formula  space group  case  theory  remark  result  experimental value
FeAsSe  Pmn21  -  r²SCAN  -  maximum atomic magnetic moment μ_max 1.16 Bohr magnetons; spontaneous magnetization 0.00 T; absolute spin polarisation at the Fermi level 0.0 %; energy advantage of parallel spin alignment over the best alternative arrangement -26 meV per magnetic atom  -
BaMn2O8  Fddd  -  r2SCAN+U  -  mass density 3.85 g/cm³; E_compound − E_competing phases 185 meV/atom  density = 3.77 g/cm³
Ce5AsTe2F8  R3m  -  r2SCAN+U  the magnetic order is undecided  maximum atomic magnetic moment μ_max 1.00 Bohr magnetons; spontaneous magnetization 0.04 T  -
marcasite ferrous disulfide  Pnnm  spin-unpolarized  PBE  -  computed E_gap 0.86 eV  -
W2Cl7  C2  -  r2SCAN+U+rVV10  -  mass density 4.29 g/cm³; E_compound − E_competing phases 97 meV/atom  -
LaAgAu  Imm2  -  r²SCAN  -  formation energy per atom -0.62 eV atom⁻¹  -
CH2O2  Pna21  -  PBE  -  computed E_g^dir 4.99 eV  -
(110) L12 La3In surface  -  -  r²SCAN  -  workfunction 2.78 eV  -
Li3FeSiO5  C2  -  PBE+U  -  mass density 3.64 g/cm³  -
SbAsTeSe2  R3m  -  HSE06+D3  -  volume per atom 24.9 Å3/atom  -
Rb3GdV2O8  P-3m1  -  PBE  -  net spin moment 0.00 μB per atom  -
KCr3SiO8  Cm  -  PBEsol  the magnetic order is undecided  net spin moment 0.54 μB per atom  -
Sr2Mn3Ti2O10  Imm2  -  r²SCAN  -  net spin moment 0.21 μB per atom  -
vanadium aluminium carbide MAX phase  P6_3/mmc  -  r²SCAN  -  shear modulus 138.6 GPa; Young's modulus of elasticity 333 GPa  shear modulus = 116 GPa, Young's modulus = 277 GPa (polycrystal, ultrasonic speeds of sound)
Rb2Li3AlO4  Ibam  -  HSE06  -  computed E_g^dir 5.89 eV  -
PbCu3O4  Imma  -  a study of an altermagnet's splitting in HSE06 (with r2SCAN's k-mesh correction)  from a coarse k-mesh  average altermagnetic spin splitting (HSE06) 0.035 eV  -